DFT results

| Compound | Symmetry | System | Functional | Theoretical band gap [eV] | observed |
|---|---|---|---|---|---|
| Na2NbO6Ta | P4mm, #99 | - | B3LYP | 3.33 | - |
| geikielite (MgO3Ti) | R-3, #148 | - | GW (G₀W₀@PBEsol) | 5.77 | band gap = 3.7 eV (298 K) |
| ordered Sc0.5In0.5N | C2/m, #12 | - | DFT (PBE) | 1.28 | - |
| tetragonal OSn | - | started as P4/nmm | rev-vdW-DF2 | 0.21 | band gap = 0.7 eV |
| NbSe6Sr2Ti | P-3m1, #164 | on the lattice of Ba2TiNbSe6 | PW91 | 0.00 | - |
| ordered Hf0.25Zr0.75O2 | Pmm2, #25 | +1.6% biaxial strain in the (100) plane, other dimensions held | r2SCAN meta-GGA | 4.63 | - |
| ordered Mg0.8Zn0.2O | I4/m, #87 | - | HSE06@PBE | 5.24 | - |
| CNTaV | P4/mmm, #123 | - | DFT (PBEsol) | 0.00 | - |
| moschelite (HgI) | - | - | r²SCAN+D3(BJ) | 1.75 | band gap = 2.37 eV (at 300 K, by optical absorption, on a single crystal) |
| Al6CuIr | P-6m2, #187 | at 3 GPa | r2SCAN meta-GGA | 0.00 | - |
| β-Si3N4 | P63/m | -2.4% biaxial strain in the (0001) plane, other dimensions held | HSE06@PBE | 5.57 | unstrained Si3N4 (amorphous): band gap = 5.0 eV (approximate value) |
| Ni3SSe2 | P3m1, #156 | - | DFT (PBE) | 0.00 | - |